Within PBEsol, MgCdZnSe3 (P3m1) (remark: without LO-TO splitting) is found to have a highest phonon wavenumber at q = 0 (without LO–TO splitting) of 298 cm-1. Within PET-MAD-S 1.6 (machine-learned potential), AlBN$_2$ (R3m) ((0001) plane strained biaxially by +1%) is found to have a mean κ$_{lat}$ (T = 300 K) of 20.94 W/(m K), a κ$_{lat}$ ⊥ c at 300 K of 14.69 W/(m K), a lattice thermal conductivity in the c direction at 300 K of 33.43 W/(m K) and a mean phonon thermal conductivity κ$_{ph}$ at 300 K, excluding phonon-isotope scattering of 21.11 W/(m K). W$_3$Ta$_2$C$_5$ (P$\bar{6}$m2) was studied in LDA, where its density of states N(E) averaged over approximately E$_F$ ± 0.2 eV equals 0.423 states/eV per atom. SrMgAl$_3$ (I$\bar{4}$m2) was studied in r2SCAN, where its heat of formation equals -0.23 eV/atom. tetragonal SrTiO3 (I4/mcm) (+3.6% shear strain between [110] and [001]) was studied in rigid-ion Morse (force field) (remark: doubtful; without LO-TO splitting), where its highest phonon wavenumber at q = 0 (without LO–TO splitting) equals 860 cm-1. As measured, unstrained SrTiO3 (cubic perovskite, Pm-3m) has a highest zone-centre phonon of 546 cm⁻¹ (earlier experimental reports). stannite Ag$_2$ZnSnS$_4$ ((001) plane strained biaxially by +1%) was studied in PBEsol, where its volume equals 22.4 Å³/atom. CaMg2NSb (P4/mmm) was studied in N12-SX, where its volume equals 18.2 Å³/atom. Pb$_3$Hg$_2$Se$_3$Te$_2$ (Cm) (fixed Cd$_3$Hg$_2$Se$_3$Te$_2$ cell) was studied in PBEsol (remark: without LO-TO splitting), where its highest phonon wavenumber at q = 0 (without LO–TO splitting) equals 182 cm-1. Within HSE06, Tl$_2$S (P$\bar{3}$m1) (fixed Tl$_2$Se cell) (remark: without LO-TO splitting) is found to have a highest phonon wavenumber at q = 0 (without LO–TO splitting) of 163 cm-1. MnGeN2 (P63/mmc) (on the lattice of CoGeN2) was studied in LDA, where its density of states N(E) averaged over approximately E$_F$ ± 0.2 eV equals 0.611 states/eV per atom, its spin polarisation of the electronic states near the Fermi level equals 11.19 % and its highest spin magnetic moment among all atomic sites equals 1.968 μ_B. When unstrained MnGeN2 (phase not stated) is measured, the ordered moment is 4.8 μB (for Mn, 4.2 K). Within PBEsol, Sr$_2$AgMg (Amm2) is found to have a Poisson's ratio from the Hill-averaged bulk and shear moduli of 0.321, a longitudinal sound velocity v$_l$ (polycrystalline) of 3.141 km/s, a shear sound speed (polycrystalline) of 1.613 km/s and a Debye temperature (elastic) of 166.3 K. Within HSE06, CsRbZn2Bi2 (P-3m1) is found to have a theoretical band-gap energy of 0.00 eV. Within BEEF-vdW, Bi4Se2S (R-3m) (at 1.5 GPa) is found to have a density of states N(E) averaged over approximately E$_F$ ± 0.2 eV of 0.129 states/eV per atom. Within HSE06, Ru$_2$Ni$_4$AlGe$_5$ (I4/mmm) is found to have a density of states N(E) averaged over approximately E$_F$ ± 0.4 eV of 0.221 states/eV per atom. In$_4$Te$_3$ (R$\bar{3}$m) was studied in PBEsol, where its density of states N(E) averaged over approximately E$_F$ ± 0.2 eV equals 0.480 states/eV per atom. BeMg$_3$TeS$_3$ (R3m) was studied in GAM, where its volume equals 23.2 Å³/atom.